DFT results

Formula, Space group, Case, measured, Method, Result
LaPtGaH2, P63/mmc, neutral La vacancy, -, r²SCAN, total magnetic moment change ΔM upon vacancy formation 0.00 μ_B
MgAs2O6, P-31m, (10-12) face, -, r²SCAN, ionisation energy 7.72 eV
ilmenite SnZnO3, -, (01-12) face, -, r2SCAN+rVV10, E_vac − E_VBM (semilocal DFT) 6.90 eV; EA (semi-local DFT) 4.70 eV
In24GaAl7N32, P1, -, -, r2SCANh, atomic volume 14.1 Å3/atom
Ca2CrO4, Pbca, -, -, r2SCAN+U, net spin moment 0.00 μ_B/atom
K2ZnTe2, Ibam, -, -, r²SCAN, depth of the hole polaron level 0.63 eV; energy gain upon hole self-trapping 0.081 eV
Pb3Ti13, Pmm2, -, -, r²SCAN, shear modulus of elasticity 40 GPa; elastic modulus 105 GPa
SmAuPb, P63/mmc, (10-12) surface, -, r²SCAN, specific surface energy 0.58 J/m^2
CuPt-ordered Ga0.5Al0.5As, -, -, -, r2SCAN+rVV10, hydrogenic donor ionization energy E_D 9.7 meV; effective Bohr radius of a hydrogenic donor 63.7 Å; effective static dielectric constant seen by a point charge 11.7
Sc7Ag8YBa16O32, I4/mmm, -, -, r²SCAN, formation energy -2.71 eV/atom
trirutile Ta2MgO6, -, -, volume 11.38 Å³/atom (diffraction), r²SCAN, atomic volume 11.4 Å3/atom
Ta5HfC6, C2/m, -, -, r²SCAN, net spin moment 0.00 μ_B/atom
angelellite (Fe4O11As2), -, -, "density 4.95 g/cm³ (angelellite, measured specific gravity, natural mineral with some Sb)", r2SCAN+U, crystallographic density D_x 4.77 g/cm^3; E_compound − E_competing phases -2 meV/atom
Ba3Sc4O9, R-3, -, -, "the study of doping limits (r2SCAN, against HSE06's band edges)", p-type pinning energy relative to the VBM 0.87 eV; E_C − E_F at the n-type doping limit 0.28 eV
ordered CuInTe1.5S0.5, C2, Ni_{i}, -, "the study of a defect (r2SCAN+rVV10, against HSE06's band edges)", "defect formation energy at mid-gap under the most favorable growth conditions 1.52 eV; formation energy of the interstitial with the Fermi level at midgap, referenced to the pure element 1.41 eV"
ZrBaN2, P4/nmm, -, -, r²SCAN, formation energy -1.54 eV/atom